r²SCAN+rVV10 run on Sr5CrN5 (C2/m, No. 12) finished: a-axis lattice thermal conductivity at 300 K (r2SCAN, phonon BTE) = 4.66 W/(m·K), r2SCAN lattice thermal conductivity κL in the b direction at 300 K from the phonon Boltzmann equation = 4.90 W/(m·K), lattice thermal conductivity along [001] at 300 K obtained by solving the BTE with r2SCAN force constants = 2.51 W/(m·K), mean free path above which phonons carry half of the heat at 300 K (Boltzmann transport, r²SCAN) = 68.6 nm, direction-averaged phonon thermal conductivity of the isotopically pure crystal at 300 K from the Boltzmann transport equation with r2SCAN = 4.05 W/(m·K), four-phonon contribution to the total scattering rate of heat-carrying phonons at 300 K (BTE, r2SCAN) = 3.6 %
PBEsol run on Ti8Nb (P6/mmm) finished: shear modulus = 44 GPa, Young's modulus of elasticity = 118 GPa
Boltzmann equation in PBEsol run on Ba3Ta2O8 (I41/a, No. 88), temperature: 300 finished: PBEsol-BTE ⟨κ_lat⟩ at 300 K = 1.46 W/(m·K), phonon thermal conductivity κph in the direction where it is lowest, from the Boltzmann equation with the PBEsol functional at 300 K = 1.36 W/(m·K), ratio of highest to lowest directional lattice thermal conductivity at 300 K from the Boltzmann transport equation with PBEsol = 1.12, mean frequency-normalised phonon broadening at 300 K from Boltzmann transport with the PBEsol functional = 3.46 %, κC/(κP + κC) at T = 300 K (PBEsol phonon BTE) = 33.78 %
r2SCAN run on ZnBe3Te4 (I-42m, No. 121) finished: bulk elastic modulus = 57 GPa
a fit to the RPA's screening (on r²SCAN's bands) run on CuAu-type In0.5Ga0.5As finished: inverse screening radius = 1.18 Å⁻¹
r²SCANh run on rubidium tetraperoxoniobate (I-42m, No. 121) finished: εs = 8
HSE06 run on calcium magnesium nitride (P-3m1, No. 164) finished: volume per atom = 13 Å³ per atom
r2SCAN run on YZrN (P-6m2, No. 187) finished: width of the spectral range with hyperbolic behavior = 0.00 eV, metric chroma (C*) = 2, CIELAB lightness = 73, a* = -2, b* component in CIE L*a*b* color space = 1, minimum principal-axis plasma energy ħω_p,min = 1.87 eV
r²SCAN+rVV10 run on defect chalcopyrite zinc selenogallate (I-4, No. 82) finished: maximum phonon frequency ω_max at the Gamma point (no NAC) = 259 1/cm, Raman shift of the strongest line from 120 to 400 cm⁻¹ = 146 1/cm, Raman efficiency of the most intense line between 120 and 400 cm⁻¹ = 2734.4 10⁻⁹ per cm and steradian, area of the dominant Raman band in the 120–400 cm⁻¹ window normalised to the whole-spectrum area = 56 %, total Raman scattering efficiency in the 120–400 cm⁻¹ range (excluding LO modes) = 3920.0 10⁻⁹ per cm and steradian [measured: highest zone-centre phonon 259 cm⁻¹ (room-temperature Raman)]
r2SCAN run on SrLaZnRuO6 (Pc) (remark: without LO-TO splitting) finished: ω_max(Γ) = 711 1/cm
r²SCAN+D4 run on Bi4Te2Se (P-3m1) finished: formation energy from the elements = -0.2 eV atom⁻¹
anisotropic Eliashberg theory in r²SCAN run on YAlC (Cmcm, No. 63) finished: r2SCAN superconducting critical temperature from the anisotropic Eliashberg equations with any spin–orbit coupling (SOC) correction applied = 0.0 K
r2SCAN run on Ca3YIn4 (Im-3m, No. 229) finished: lowest principal value of ρe-ph at 300 K from the r2SCAN functional = 19.01 micro-ohm cm, ρ_max/ρ_min over crystal directions in r2SCAN = 1.00, phonon contribution to the resistivity at 77 K (Ziman formula, r2SCAN meta-GGA) = 4.07 micro-ohm cm, temperature coefficient of resistivity (TCR) due to electron-phonon scattering at 300 K, calculated with r2SCAN = 0.343 % per K, r2SCAN Drude scattering time τ at 300 K = 8.6 fs, ħω_p (r²SCAN) = 5.48 eV
HSE06 run on CdGaSbTe (R3m, No. 160) finished: theoretical band gap = 0.6 eV
r²SCAN+rVV10 run on Na4Sn2Bi5 (P2/m), (210) surface (remark: perhaps lowered by a distortion) finished: surface energy = 0.3 J/m^2
HSE06 run on ordered Bi2Te1.5Se1.5 (R3m, No. 160) finished: theoretical band gap = 0.7 eV